In the lab, unstrained NiAl (B2, Pm-3m) shows a = 2.887 Å. In the lab, unstrained NiAl (Pm-3m) shows a density of 5.9 g/cm³ (298 K). With DFT-PBE, we obtain for B2 nickel monoaluminide (-2% uniaxial strain along [111]) a lattice constant a of 2.881 Å, a density of 5.954 g/cm³, a mean distance to the nearest neighbour of 2.454 Å, a shortest distance from Al to its first shell of neighbours of 2.454 Å, a longest distance from Al to its first shell of neighbours of 2.508 Å and a mean transverse strain of 0.406 %.
With DFT-PBE, we obtain for Sr2NbTiO6 [P4/mmm] a density of states within about 0.2 eV of the Fermi level of 0.183 states/eV per atom.
With revPBE, we obtain for Mo3NbN4 [Cmmm] a computed band gap of 0.00 eV.
With MS2, we obtain for As2Se5 [Fdd2] an electron effective mass of 0.63 m_e.
As measured, unstrained SrRuO3 (Pnma) has an ordered moment of 1.4 μB (for Ru, neutron powder diffraction). With WC, we obtain for SRO [No. 140] (+3.6% uniaxial strain along [100], other dimensions held) a density of states within about 0.2 eV of the Fermi level of 0.559 states/eV per atom, a spin polarisation near the Fermi level of -21.46 % and a largest spin moment on one atom of 1.081 μB.
With PET-OMat-S (machine-learned potential), we obtain for Co2RuSi [Fm-3m] (on the lattice of Co2MnSi) (remark: without LO-TO splitting) a highest zone-center phonon of 296 cm-1.
Calculations on ZnPbMgS₃ [No. 44] (at 2 GPa) with PBE0@PBE yield a computed smallest direct gap of 2.909 eV.
Calculations on H₂SeO₄ [No. 19] (+1% uniaxial strain along [010], other dimensions held) with r2SCAN+D3(BJ) yield a mean distance to the nearest neighbour of 1.261 Å, a shortest distance from O to its first shell of neighbours of 1.010 Å and a longest distance from O to its first shell of neighbours of 1.624 Å.